1. HfGeO4 (P2/c): PBE volume 12.5 Å³ per atom [measured: HfGeO4 (I41/a): volume = 10.34 Å³/atom (diffraction)]
2. 3R graphite (C), sheet, 4 ML: non-SCC DFTB+LJ (tight binding) (remark: doubtful: it includes the strain energy of another functional's geometry) cleavage energy 0.62 J/m²
3. RuCoAl₂(1 1 0) surface (P4/mmm), 4.1-Å-thick slab: PBEsol surface energy 2.54 J/m²
4. β-Si₃N₄(0001) surface (P6₃/m), 5.9-Å-thick slab: r2SCAN ionization potential 6.40 eV